DFT results

compound & space group & case & functional & remark & highest optical phonon frequency at Γ [cm-1] & observed \\
\hline
H2ZnO2 & - & two-dimensional (2D) nanosheet, biaxial in-plane strain ε = +2% & PBEsol & without LO-TO splitting & 3773 & - \\
Cd2HgSeTe2 & I-4m2 & - & Stillinger-Weber (force field) & without LO-TO splitting & 239 & - \\
NiV2 & Fm-3m & - & PBE & without LO-TO splitting & 226 & - \\
ordered Hf0.75Ti0.25Se2 & Pmm2 & - & PBE & without LO-TO splitting & 300 & - \\
BiLuO3 & P3m1 & - & PBE+D3 & without LO-TO splitting & 470 & - \\
indium antimonide (InSb) & Pa-3 & - & r²SCAN & without LO-TO splitting & 168 & InSb (zinc blende, F-43m): highest zone-centre phonon 180 cm⁻¹ (Raman spectroscopy) \\
Cu2NI & I-4m2 & - & PET-MAD-S 1.6 (machine-learned potential) & without LO-TO splitting & 716 & - \\
Be2Ge & Fm-3m & +2.25% biaxial strain parallel to (110) & MACE-MPA-0 (machine-learned potential) & without LO-TO splitting & 384 & - \\
B2 MgAg & Pm-3m & -1.5% uniaxial strain along [110] & PBE+SOC & without LO-TO splitting & 214 & - \\
HfTiO4 & P-4m2 & on the lattice of HfZrO4 & SevenNet-l3i5 (machine-learned potential) & without LO-TO splitting & 615 & - \\
ordered InSe0.5S0.5 & P3m1 & at p = 1.5 GPa & PBE+D3(BJ) & without LO-TO splitting & 283 & - \\
Hf2Ag & I4/mmm & - & r²SCAN & without LO-TO splitting & 162 & - \\